Computed values

PBEsol run on Ni4MgSn in P-6m2, at 10 GPa finished: mean density of states in a window of roughly ±0.2 eV centred on E_F = 0.604 states/eV per atom
PBEsol run on rhombohedral AlGaO3 in R-3c, using the InAlO3 cell parameters finished: hole conductivity effective mass (directional harmonic mean) = 0.623 m_e
PBE run on tetragonal CoAgO2 in P4/mmm, at p = 8 GPa (remark: not the ground state) finished: mean density of states in a window of roughly ±0.2 eV centred on E_F = 1.024 states/eV per atom, ⟨v_F⟩ = 2.354 10⁵ m/s, spin polarization near the Fermi level = -66.38 %, maximum local spin moment = 2.581 Bohr magnetons
PBEsol run on hexagonal ZnTe in P63mc, -1% isotropic strain within the (0001) plane finished: strain perpendicular to the (0001) plane = 0.562 %
r2SCAN run on TaNb3P4 in R-3m finished: E_f = -0.65 eV atom⁻¹
PET-OMAD-S (machine-learned potential) run on monoclinic GeSi2C2Sn in Cm, +1% uniaxial strain parallel to [010] finished: atomic volume = 15.1 Å3/atom
PBEsol run on monoclinic ZnMgO2 in Cm, +0.75% isotropic strain within the (001) plane (remark: without LO-TO splitting) finished: highest optical phonon frequency at Γ = 540 cm⁻¹
PBE+U run on orthorhombic MnLi4B2O6 in Pnnm finished: maximum local spin moment = 4.650 Bohr magnetons
PBEsol run on Na2CdSnSe4 in C2/m, -2.25% biaxial strain in the (010) plane finished: distance from Se to its farthest first-shell neighbor = 3.010 angstrom, strain perpendicular to the (010) plane = 1.450 %
PBEsol run on monoclinic Cu4AgCo in Pm finished: mean density of states in a window of roughly ±0.2 eV centred on E_F = 0.590 states/eV per atom, spin polarization near the Fermi level = -50.40 %, maximum local spin moment = 1.389 Bohr magnetons
GLLB-SC run on orthorhombic TaNaO3 in Pnma finished: hole conductivity effective mass (directional harmonic mean) = 2.315 m_e
PBEsol run on tetragonal CuNiCo in I4mm finished: wavenumber of the lowest-lying optical phonon at the Brillouin zone centre (negative if imaginary) = 166.7 cm⁻¹
PBE0@PBE run on cubic NbNaO3 finished: computed direct band gap = 4.954 eV; vs experiment: NbNaO3 (Pbcm): smallest direct gap 4.45 eV (295 K, spectroscopic ellipsometry)
HSE06@PBE run on tetragonal GaAlSb2 in P-4m2 finished: computed band-gap energy = 1.08 eV
r²SCAN+D4 run on orthorhombic La2Cl3I3 in Amm2, +1.5% uniaxial strain parallel to [100] finished: average high-frequency dielectric constant = 4.641
LDA run on tetragonal InSc2YN4 in I4/mmm finished: bulk elastic modulus = 203 GPa
PBEsol+D3 run on monoclinic Al3Ga2InP6 in Cm, +1.6% uniaxial strain parallel to [001] finished: hole conductivity effective mass (directional harmonic mean) = 0.279 m_e
r²SCAN+rVV10 run on Re2O4Cl5 in P1, +1.5% biaxial strain in the (001) plane finished: computed band-gap energy = 1.15 eV
PBE run on W2S3Se, sheet, +4% uniaxial strain along a shortest lattice vector, other dimensions held finished: computed direct band gap = 1.495 eV
MACE-MPA-0 (machine-learned potential) run on BiSbS3 in Pnma finished: atomic volume = 26.7 Å3/atom
PBEsol run on half-Heusler NiTiGe finished: static dielectric constant ε_0 = 27.8
MACE-MPA-0 (machine-learned potential) run on trigonal Al3In3P2Sb4 in P3m1, at p = 0.5 GPa finished: atomic volume = 29.2 Å3/atom
SevenNet-0 (machine-learned potential) run on Zn3SSe2 in I-4m2 finished: elastic constant C44 = 34.28 GPa, VRH Poisson's ratio = 0.326, polycrystalline longitudinal elastic wave velocity v_l = 4.471 km/s, transverse elastic wave velocity in the polycrystal = 2.270 km/s, Debye temperature derived from elastic moduli = 268.5 K
PBE run on tetragonal Ag2SrSi2 in I4/mmm, at p = 3 GPa finished: atomic volume = 19.8 Å3/atom; vs experiment: Ag2SrSi2 (I4/mmm) at ambient pressure: volume 20.11 Å³/atom (diffraction)
TPSS run on orthorhombic TaTiSiGe in Pmmm, +2% isotropic strain within the (001) plane finished: mean density of states in a window of roughly ±0.2 eV centred on E_F = 0.480 states/eV per atom
PBE run on ferroelectric LiNbO3 in R3c, started as Cc finished: density ρ = 4.515 g cm⁻³, average distance from each atom to its closest neighbor = 1.924 angstrom, lattice constant a = 5.186 angstrom, unit cell dimension c = 14.01 angstrom, shortest interatomic distance involving Nb = 1.885 angstrom; vs experiment: density 4700 kg/m³ (single crystal, trigonal 3m), a = 5.15, c = 13.867 Å (298 K)
LAK run on monoclinic SiGe5N8 in Pm, -3% isotropic strain within the (001) plane finished: electron band mass = 0.32 m_e
revTPSS run on tetragonal Al2RhIr in P4/mmm finished: mean density of states in a window of roughly ±0.2 eV centred on E_F = 0.267 states/eV per atom, ⟨v_F⟩ = 4.494 10⁵ m/s
LDA run on monoclinic Ti2WNbO8 in Pm finished: atomic volume = 10.6 Å3/atom
HSE06@PBE run on orthorhombic CdSSe4 in Pmn21, -1.6% uniaxial strain parallel to [100] finished: computed direct band gap = 1.297 eV
rigid-ion Morse (force field) run on orthorhombic GeSiO4 in Cmmm, -0.8% isotropic strain within the (001) plane finished: atomic volume = 8.8 Å3/atom
PBEsol run on orthorhombic Pt3Co3Fe2 in Fmmm finished: bulk elastic modulus = 233 GPa